Simulation summary

Calculations on Li$_{2}$TlMgSbSe$_{4}$ in Cm, no. 8 with HSE06 yield a calculated band gap of 1.1 eV.

With HSE06, we obtain for Ca$_{2}$Mg$_{2}$ThGe$_{3}$O$_{12}$ in Ibca, no. 73 a calculated band gap of 4.8 eV.

With r2SCAN, we obtain for Y2Zr7O2N8 in R-3m a cell volume per atom of 13 Å^3/atom.

With r2SCAN, we obtain for TiCoRuGa in F$\bar{4}$3m, no. 216 a calculated density of 8.88 g/cm3, an energy relative to competing phases of -4 meV per atom, an E$_{coh}$ per atom of 5.24 eV/atom and an electronic DOS g(E$_{F}$) of 0.06 per eV per atom.

Calculations on zircon-type yttrium arsenate with HSE06 yield a calculated band gap of 6.1 eV.

Calculations on silver bromide in P6$_{3}$/mmc, no. 194 with rev-vdW-DF2 yield a cell volume per atom of 29 Å^3/atom. Experimentally, AgBr (Fm-3m) has a volume of 24.07 Å³/atom (diffraction).

With HSE06, we obtain for Pb$_{3}$CdS$_{4}$ in R$\bar{3}$m, no. 166 a calculated smallest direct band-gap energy E$_{g}$,dir of 1.13 eV and a calculated band gap with SOC of 0.71 eV.

Calculations on interstitial hydrogen (H$_{i}$) in LiCrTe$_{2}$ in R$\bar{3}$m, no. 166 with r2SCAN+rVV10 yield a binding energy (BE) of one additional H atom of -1.31 eV, a partial atomic volume of a single added H atom of 1.7 Å³ and a ΔM$_{tot}$ of the cell on adding one H atom of 1 μB.

With r2SCAN, we obtain for YMoN2 in Pnma a modulus of rigidity (G) of 148 GPa and a tensile modulus of 364 GPa.

With r2SCAN, we obtain for chalcopyrite BeSiAs$_{2}$ an E$_{form}$ of -0.3 eV/atom.

With r2SCAN+rVV10, we obtain for MgW2N4 in R-3m a calculated band gap of 0.0 eV.

With r2SCAN, we obtain for WMo2C3 in P4/mmm a bulk elastic modulus of 284 GPa.

With r2SCAN, we obtain for Ho$_{4}$Si$_{3}$B$_{8}$ in P4/mbm, no. 127 a bulk elastic modulus of 121 GPa.

With r2SCAN, we obtain for CaCoSi in Pnma a cell volume per atom of 17 Å^3/atom.

Calculations on CoVO4 in I41md with r2SCAN+U yield a calculated density of 5.22 g/cm3 and an energy relative to competing phases of 75 meV per atom.

With PBEsol, we obtain for BaPdZn in P4/nmm a calculated band gap of 0.0 eV.

With PBEsol, we obtain for Sc$_{14}$Sn$_{4}$B$_{18}$N$_{3}$ in P$\bar{3}$m1, no. 164 an E$_{form}$ of -1.0 eV/atom.

With r2SCAN+rVV10, we obtain for MgHgIn$_{4}$Se$_{8}$ in P$\bar{4}$, no. 81 an E$_{form}$ of -0.7 eV/atom.

With r2SCAN, we obtain for a (013)-oriented Ir$_{2}$Si surface in Pnma, no. 62 a γ$_{surf}$ of 2.1 J m⁻².

Calculations on CsSc$_{10}$Hf$_{4}$Te$_{24}$ in C2/m, no. 12 (element: Cs) with a learned potential, harmonic, on a structure that the potential relaxed and DFT didn't yield a lowest Γ-point optical phonon frequency from a machine-learned potential (negative if imaginary) of 17 cm⁻¹, a MLIP highest zone-center phonon frequency without the non-analytical correction of 266 cm⁻¹, a lowest vibrational wavenumber among modes that double the unit cell (machine-learned force field, negative when imaginary) of 6 cm⁻¹, a frequency of the most unstable phonon mode with a machine-learned interatomic potential (negative, or 0 if all modes are stable) of 0 cm⁻¹, a phonon ω$_{max}$ (MLIP) of 266 cm⁻¹ and a first moment of the normalised phonon DOS from a machine-learned potential of 124 cm⁻¹.

With r2SCAN, we obtain for LaAcCoAlO$_{6}$ in F$\bar{4}$3m, no. 216 a cell volume per atom of 11 Å^3/atom.

Calculations on InSiTe3 in R-3 with HSE06+D3 yield a calculated smallest direct band-gap energy E$_{g}$,dir of 1.28 eV and a calculated density of 6.03 g/cm3.

With r2SCAN, we obtain for WSeS in Cm an E$_{form}$ of -0.8 eV/atom.

Calculations on FeTiN2 in Fd-3m with revTPSS yield a maximum local moment m$_{max}$ of 3.37 μB, a magnetisation μ$_{0M}$ of 1.22 T, an absolute DOS spin polarization at E$_{F}$ of 78 % and a magnetic energy difference ΔE = E$_{other}$ − E$_{FM}$ (lowest-energy other order) of 8 meV per magnetic atom.

Calculations on Th$_{5}$N$_{4}$H$_{8}$ in C2/c, no. 15 with r2SCAN yield a net magnetic moment μ of 0.0 μ_B/atom.

Calculations on Hf$_{2}$MnCo$_{3}$ in R$\bar{3}$m, no. 166 (double counting: fixed, kelvin: 1200) with r2SCAN+DMFT at 1200 K with a fixed double counting yield a magnetic-ion contribution to the states at the poorer edge of the DMFT gap (0 if there is no gap or a wide band sets it) of 0.00 %.

Calculations on LiNi$_{4}$O$_{8}$ in C2/m, no. 12 with r2SCAN+U yield a modulus of rigidity (G) of 46 GPa and a tensile modulus of 115 GPa.

With r2SCAN+rVV10, we obtain for a (112)-oriented surface of PbCdI4 in I4_1/a, no. 88 a γ$_{surf}$ of 0.2 J m⁻².

Calculations on ScPd$_{5}$Ga$_{2}$ in I4/mmm, no. 139 with r2SCAN yield an elongation of the equilibrium crystal habit of 1, an ECS flatness of 1, an area-weighted mean surface energy from the Wulff construction of 1.48 J m⁻², a formation energy of a 5 nm nanoparticle of -0.600 eV/atom and a sphericity (Wulff construction) of 0.94.

With optB86b-vdW, we obtain for SnGeTeSe in Pmc2$_{1}$, no. 26 an energy of exfoliation of 32.8 meV/Å².

Calculations on the (01-15) surface of eta-Hf3N2 in R-3m with r2SCAN yield an E$_{vac}$ − E$_{F}$ of 3.3 eV.

Calculations on LaScS$_{2}$ in R$\bar{3}$m, no. 166 with r2SCAN yield a modulus of rigidity (G) of 48 GPa and a tensile modulus of 123 GPa.